{"compound": "AlZn", "space_group": "Pmma", "method": "PBEsol", "average volume per atom [A^3/atom]": 15}
{"compound": "CdZnTe2", "space_group": "R3m", "system": "(11-20) surface, 4.5 Å film", "method": "PBE", "electron affinity (EA) [eV]": 3.3}
{"compound": "Li2MnFeV2O8", "space_group": "C2/m", "method": "PBEsol", "remark": "doubtful", "ΔH_mix relative to LiMnVO₄ (Cmcm) and LiFeVO₄ (Cmcm) [meV per atom]": 6.424}
{"compound": "ScVB₂", "space_group": "Pmn2₁, No. 31", "method": "PBEsol", "ΔH_f [eV per atom]": -0.6}
{"compound": "wurtzite ZnTe(112̄0) slab", "space_group": "P6₃mc, No. 186", "system": "t_film = 6.4 Å", "method": "PBEsol", "avg. NN distance r_NN [Å]": 2.581, "distance between the top and bottom atomic planes of the slab [Å]": 4.624, "minimum nearest-neighbour distance [Å]": 2.562}
{"compound": "fct FePt(1 1 0) slab", "system": "t_film = 7.6 Å", "method": "PBE", "remark": "doubtful: it includes the strain energy of another functional's geometry", "γ_surf [J/m2]": 2.1}
{"compound": "In₂GaAlAs₄(0 1 0) slab", "space_group": "Cm, No. 8", "system": "t_film = 10.5 Å", "method": "PBE", "electron affinity (EA) [eV]": 4.1}
{"compound": "Li₂Al₂SeS₃", "space_group": "Pm, No. 6", "method": "MACE-MPA-0 (machine-learned potential)", "average volume per atom [A^3/atom]": 21}
{"compound": "LaSH(1 0 0) slab", "space_group": "P4/nmm, No. 129", "system": "t_film = 8.1 Å", "method": "revPBE+D3(BJ)", "ionization potential [eV]": 4.0}
{"compound": "hexagonal ReB2", "space_group": "P63/mmc", "system": "(10-10) surface, 10.1 Å film", "method": "RPBE", "density of states within about 0.2 eV of the Fermi energy [states/eV per atom]": 0.281}
{"compound": "InGa₃Se₃S", "space_group": "P3m1, No. 156", "system": "substitutional Cd on the In site (Cd(In)), substituted fraction x = 1/4", "method": "PBE+D3", "remark": "doubtful: it includes the strain energy of another functional's geometry", "substitution energy [eV]": 0.8}
{"compound": "TiTaSi₂", "space_group": "Immm, No. 71", "system": "substitutional As on the Si site (As(Si)), +1% biaxial strain in the (010) plane (indexed on the ordered cell), 1 in 16", "method": "PBE", "remark": "doubtful", "substitution energy [eV]": 0.1}
{"compound": "beta-AlGaO₃(1 0 0) slab", "system": "t_film = 15.7 Å", "method": "HSE06@PBE", "calculated smallest direct gap [eV]": 4.234, "experiment": "AlGaO3 (alloy, R-3c): band gap 6.45 eV (film, XPS energy-loss onset)"}
{"compound": "NbSe₂", "space_group": "P6₃/mmc, No. 194", "system": "2D sheet, 1 monolayer", "method": "PBE+D3(BJ)", "work function [eV]": 5.5, "experiment": "NbSe2 (P63/mmc): work function 5.9 eV"}
{"compound": "Ba2RuNbO6", "space_group": "P4/mmm", "method": "WC", "density of states within about 0.4 eV of the Fermi energy [states/eV per atom]": 0.324, "spin polarisation in the vicinity of the Fermi level [%]": -18.04, "largest local spin magnetic moment μ_spin [μ_B]": 0.684}
{"compound": "SnP₃", "space_group": "R3̄m, No. 166", "system": "neutral P monovacancy (V(P)), supercell of 32 atoms, under tin-rich conditions", "method": "PBEsol", "E_form [eV]": 1.2}
{"compound": "ZrTiPd2Si4", "space_group": "Pm", "system": "neutral Pd interstitial, 32-atom cell, from the pure elements", "method": "r²SCAN", "remark": "doubtful: it includes the strain energy of another functional's geometry", "E_form [eV]": 0.4}
{"compound": "CoAl₂(112̄0) slab", "space_group": "P3̄m1, No. 164", "system": "t_film = 4.1 Å", "method": "PBEsol", "net magnetization [μ_B/atom]": 0.3}
{"compound": "BAlN₂", "system": "(112̄0)-cut slab, thickness: approx. 9 Å, indexing: ordered cell, substitution: Sb for outermost Al", "method": "r2SCAN+rVV10", "calculated energy band gap [eV]": 3.4}
{"compound": "ZrTiSe3Te", "space_group": "Pm", "method": "PBE+D3(BJ)", "density of states within about 0.2 eV of the Fermi energy [states/eV per atom]": 0.293}
{"compound": "SnBiSbTe₄", "space_group": "R3m, No. 160", "system": "2D sheet, 1 monolayer", "method": "RPBE", "remark": "doubtful", "electron affinity (EA) [eV]": 3.9}
{"compound": "ordered AlAs₀.₅Sb₀.₅", "space_group": "R3m, No. 160", "system": "neutral Al monovacancy (V(Al)) (next to 1 As and 3 Sb), 28 atoms per supercell", "method": "r²SCAN", "mean outward NN displacement Δr around the defect [Å]": -0.302, "greatest distance moved by any host atom [Å]": 0.393}
{"compound": "LaB12", "space_group": "Fm-3m", "system": "(001) surface, 11.4 Å film", "method": "r²SCAN", "remark": "doubtful: it includes the strain energy of another functional's geometry", "γ_surf [J/m2]": 3.4}
{"compound": "ordered Ta₀.₈Nb₀.₂C", "space_group": "C2/m, No. 12", "method": "PBE", "lattice constant a [Å]": 10.51, "b-axis length [Å]": 3.168, "cell length c [Å]": 7.762}
{"compound": "O3-NaCoO₂(112̄0) slab", "system": "t_film = 10.1 Å", "method": "r²SCAN", "avg. NN distance r_NN [Å]": 1.982, "distance between the top and bottom atomic planes of the slab [Å]": 9.273, "minimum nearest-neighbour distance [Å]": 1.819}
{"compound": "CdInAlS₄", "space_group": "R3m, No. 160", "method": "PET-MAD-S 1.6+D3(BJ) (machine-learned potential)", "ΔH_f [eV per atom]": -1.0}
{"compound": "CuCdSn₂O₆", "space_group": "R3, No. 146", "method": "PBE", "remark": "doubtful: a missing or small moment may come from starting with too little spin, or none", "density of states within about 0.4 eV of the Fermi energy [states/eV per atom]": 0.397, "largest local spin magnetic moment μ_spin [μ_B]": 0.000}
{"compound": "ScAl₄InN₆", "space_group": "Cm, No. 8", "method": "vdW-DF-cx", "average volume per atom [A^3/atom]": 10}
{"compound": "Ga₂NP", "space_group": "P3m1, No. 156", "system": "substitutional Ge on the Ga site (Ge(Ga)) (next to 1 N), substituted fraction x = 1/18", "method": "PBEsol", "lattice constant a [Å]": 3.518, "cell length c [Å]": 5.828, "mean nearest-neighbor distance d_NN of the dopant site [Å]": 1.918, "atomic volume change ΔΩ/Ω_0 [%]": 0.663}
{"compound": "CoCuAl2", "space_group": "Pmn21", "method": "EAM (force field)", "remark": "doubtful: it relaxed to a cell whose proportions differ from the given one's by over 8%", "bulk modulus B [GPa]": 68}
{"compound": "NaYbS2", "space_group": "R-3m", "system": "neutral Yb vacancy, 28-atom cell", "method": "r²SCAN", "remark": "4f levels left out; 4f moments left out", "calculated largest E_g near the Fermi energy [eV]": 2.755, "calculated HOMO-LUMO energy gap ΔE_HL [eV]": 0.000, "experiment": "undoped NaYbS2 (R-3m): band gap 2.7 eV (optical absorption)"}
{"compound": "BaCu₂O₂", "space_group": "I4₁/amd, No. 141", "method": "PBE", "average volume per atom [A^3/atom]": 17, "experiment": "volume 16.48 Å³/atom (diffraction)"}